Na$_{8}$SeO$_{3}$ (Pm$\bar{3}$m)
functional: PBEsol
static k value: 9

ThNCl (R$\bar{3}$m)
functional: PBEsol
static k value: 12

NaCuC$_{2}$ (P4/mmm)
functional: PBEsol
remark: doubtful
static k value: 7

K$_{2}$Ca$_{2}$I$_{5}$Br (P1)
functional: PBEsol
static k value: 6

Ba3Sn2O7 (Cmmm), +2% biaxial strain in the (001) plane
functional: r2SCAN
static k value: 24

CaMg$_{3}$C$_{4}$N$_{8}$ (R$\bar{3}$m)
functional: PBEsol
static k value: 9

Pb$_{2}$CdS$_{2}$Se (Cm)
functional: r2SCAN
static k value: 36

BaAu$_{2}$O$_{4}$ (I4$_{1}$/a), +2.4% uniaxial strain along [001], other dimensions held
functional: r2SCAN+D3(BJ)-ATM
static k value: 11

NaAcSeTe (R3m)
functional: PBEsol
static k value: 14

scheelite-type CaMoO$_{4}$, -1% uniaxial strain along [001]
functional: PBEsol
static k value: 12
experiment: unstrained CaMoO4 (scheelite, tetragonal, I41/a): static permittivity 10.79 (ceramic, microwave dielectric measurement)

CsLiCdO2 (C2/m)
functional: r2SCAN
static k value: 11

ScTl2InCl6 (R3), -3% uniaxial strain along [1-100]
functional: PBEsol
static k value: 14

Al2AsSb (P-4m2)
functional: LDA
remark: doubtful
static k value: 13

CsRb$_{3}$Se$_{2}$ (P$\bar{4}$m2)
functional: PBEsol
static k value: 6

CaSbO$_{2}$Cl (P2$_{1}$/m), -1% biaxial strain in the (001) plane
functional: PBEsol
static k value: 12

LiGaS$_{2}$ (I$\bar{4}$2d)
functional: PBEsol
static k value: 8